Simulation summary

Formula  Space group  Functional  Bulk modulus [GPa]  experiment
MgIn8  I4/mmm  r2SCAN+rVV10  47  -
Hf3Rh2Bi2  I4/mmm, No. 139  DFT-r2SCAN  47  -
Gd8RuTa7O32  C2, No. 5  DFT-r2SCAN  157  -
Ba4CaSiOTe2  I4/mcm  r2SCAN+rVV10  33  -
BaZn2B3As2N3  P321  DFT-r2SCAN  59  -
C54 titanium disilicide  -  DFT-PBEsol  153  bulk modulus 148.9 GPa (single crystal, Hill average of Nakamura's measured elastic constants)
Hf4ReMnIr2  R-3m, No. 166  DFT-r2SCAN  213  -
Ti3TaN4  Pm-3m, No. 221  DFT-r2SCAN  313  -
CsHf12N15  P-31m, No. 162  DFT-r2SCAN  94  -
LiSr6La2V3O16  Cm  r2SCAN+U  123  -
TaZn2Ga  P4/mmm, No. 123  DFT-r2SCAN  148  -
MgPt2Sn3  I-42d, No. 122  DFT-PBEsol  101  -
Sr2SnSiN4  P21  DFT-r2SCAN  113  -
Hf15TiO9N15  R3  DFT-r2SCAN  223  -
cubic cadmium telluride  -  r2SCAN+rVV10  42  bulk modulus 42 GPa (cubic ZnS type, mean cation polyhedral modulus, equals crystal's by symmetry)
Ir2Mo3O12  Ia-3d, No. 230  r2SCAN+U  68  -